Experiment gives unstrained PbSe (Fm-3m) a volume of 28.45 Å³/atom (120 K, diffraction).
Q: What does LDA give for PbSe (lead selenide) (space group Cmcm) (uniaxially strained by +2.4% along [100])?
A: The atomic volume is 27 A^3/atom.

Q: What does PET-OMat-S (machine-learned potential) give for FeAgC₂O₆ (space group R3̄) (-3% [0001] uniaxial strain, lateral dimensions fixed) (remark: not the ground state; without LO-TO splitting)?
A: The highest Γ-point phonon frequency is 1365 1/cm.

Q: What does LDA give for Zn₆S₄SeTe (space group P3m1)?
A: The atomic volume is 21 A^3/atom.

Task: estimate the PBEsol result for ordered Ga₀.₇₅Al₀.₂₅As (space group Pmm2) (+2% (100) biaxial strain) (remark: without LO-TO splitting).
Answer: highest Γ-point phonon frequency 351 1/cm

Q: What does PBEsol give for Ca₃SiS (space group P3m1) (under 2 GPa pressure)?
A: The atomic volume is 25 A^3/atom.

Q: What does PET-OMAD-S+D3(BJ) (machine-learned potential) give for Hg₆S₂Se₃Te (space group P3m1) (-2% (0001) biaxial strain)?
A: The energy relative to the unstrained structure is 5.000 meV atom⁻¹ and the average in-plane normal stress (+ tensile, − compressive) is -1.479 GPa.

Q: What does SevenNet-l3i5 (machine-learned potential) give for ordered W₀.₇₅Mo₀.₂₅ (space group P2/m) (uniaxially strained by -0.75% along [100])?
A: The energy relative to the unstrained structure is 0.650 meV atom⁻¹ and the uniaxial tensile stress (negative in compression) is -1.720 GPa.

Q: What does PBEsol give for GeSiN₂O (space group Cc)?
A: The atomic volume is 13 A^3/atom.

Q: What does PET-OMat-S (machine-learned potential) give for Pt3Zn3Sn2 (space group Pmm2) (-0.8% uniaxial strain along [100])?
A: The energy relative to the unstrained structure is 0.259 meV atom⁻¹ and the uniaxial tensile stress (negative in compression) is -0.591 GPa.

Q: What does rVV10 give for InZr₂S₃ (space group P3̄m1) (+1.6% (101̄0) biaxial strain)?
A: The N(E) within ~0.2 eV of EF is 0.487 states/eV per atom.

Task: estimate the PET-OMat-S (machine-learned potential) result for PbZrH₃ (space group Cmcm).
Answer: atomic volume 13 A^3/atom

Task: estimate the RPBE result for ordered Cd₀.₅Zn₀.₅Te (space group R3̄m) (remark: doubtful: it includes the strain energy of another functional's geometry).
Answer: ΔEf -0.2 eV/atom

Q: What does EAM (force field) give for CuPtCo (space group P3m1) (+1.5% (0001) biaxial strain)?
A: The energy relative to the unstrained structure is 5.202 meV atom⁻¹ and the average in-plane normal stress (+ tensile, − compressive) is 4.360 GPa.

Experimentally, unstrained MgO (Fm-3m) has a volume of 9.28 Å³/atom (77 K, diffraction).
Task: estimate the rigid-ion Morse (force field) result for rock-salt magnesium oxide (uniaxially strained by -0.75% along [110]).
Answer: atomic volume 9 A^3/atom

Q: What does AM05 give for Ta3MoC4 (space group Pm-3m)?
A: The ΔEf is -0.5 eV/atom.

Task: estimate the GW (G0W0 from PBEsol) result for TiSnPb₂O₆ (space group Pmm2).
Answer: computed band gap 3.3 eV